According to r2SCAN, MoPtNiAl3 (Amm2) has a density of states within about 0.2 eV of the Fermi level of 0.534 states/eV per atom.

According to PBEsol, beta′-AgZn (+2.25% uniaxial strain along [110]) (remark: doubtful: the k-mesh, or the interpolation on it, may be too coarse) has a volume of 15.2 Å³ per atom. As measured, unstrained AgZn (Pm-3m) has a volume of 15.72 Å³/atom (diffraction).

According to PBEsol, titanium tungsten tantalum carbide (TiWTaC3) (P3m1, no. 156) (-1.5% biaxial strain in the (0001) plane) has a calculated band gap of 0.00 eV.

According to PBE, B2NP (R3m, no. 160) (-2% biaxial strain in the (0001) plane) has a lattice constant a of 2.856 Å, a lattice constant c of 14.54 Å, a density of 3.230 g/cm³, a mean distance to the nearest neighbour of 1.680 Å, a shortest distance from N to its first shell of neighbours of 1.583 Å and a longest distance from N to its first shell of neighbours of 1.720 Å.

According to TPSS, intermetallic W2Ir3Co3 (Amm2, no. 38) (remark: doubtful) has a volume of 13.1 Å³ per atom.

According to LDA, y-Y2Si2O7 (remark: doubtful: it includes the strain energy of another functional's geometry) has a formation energy of -3.63 eV per atom.

At the WC level, cesium cadmium nickel fluoride (Cs4CdNi3F12) (R-3m, no. 166) shows a calculated band gap of 1.16 eV.

According to LDA, wurtzite ZnO has a hole mass (harmonic mean over directions) of 0.454 m_e, a shear modulus (Hill average) of 43.55 GPa, a Young's modulus (Hill average) of 119.9 GPa, an elastic constant C11 of 223.2 GPa and an elastic constant C12 of 139.1 GPa. When it is measured, the hole mass is 0.59 m_e (overall value), the shear modulus is 46.8 GPa (zincite, single crystal, 298 K), the Young's modulus is 119 GPa (ceramic, 298 K, 0.5% porosity), the C11 is 209.7 GPa (single crystal, 300 K) and the C12 is 121.1 GPa (single crystal).